| crystal | symmetry | case | theory | remark | result | measured |
|---|---|---|---|---|---|---|
| Fe$_{2}$TeO$_{6}$ | P4$_{2}$/mnm | - | r²SCAN | not the ground state | density of states within about 0.4 eV of the Fermi level 0.051 states/eV per atom; spin polarisation near the Fermi level 0.90 %; largest spin moment on one atom 3.969 μB | ordered moment = 4.19 μB (powder, for Fe, 4.2 K, neutron diffraction) |
| Si$_{2}$CGe | P3m1 | neutral C-site vacancy (site 1 of 2), 32-atom cell | LDA | - | density of states within about 0.4 eV of the Fermi level 0.172 states/eV per atom | - |
| NiRhAs$_{2}$Se$_{6}$ | C2 | - | rev-vdW-DF2 | - | density of states within about 0.4 eV of the Fermi level 0.476 states/eV per atom | - |
| Na2ZnHgH6 | Fm-3m | - | GGA-PBE | - | density of states within about 0.4 eV of the Fermi level 0.104 states/eV per atom | - |
| K$_{2}$Ag$_{8}$Te$_{3}$Se$_{3}$ | Pmm2 | - | GGA-PBEsol | - | density of states within about 0.4 eV of the Fermi level 0.338 states/eV per atom | - |
| Sc$_{6}$NiTe$_{2}$ | P31m | - | GGA-PBEsol | - | density of states within about 0.4 eV of the Fermi level 1.102 states/eV per atom | - |
| Ta$_{2}$NbSi$_{6}$ | C222 | - | AM05 | - | density of states within about 0.4 eV of the Fermi level 0.308 states/eV per atom | - |
| Zr$_{2}$Nb$_{3}$SiCN$_{3}$ | Cm | neutral Nb-site vacancy (6-fold site), 30-atom cell | GGA-PBEsol | - | density of states within about 0.4 eV of the Fermi level 0.382 states/eV per atom | - |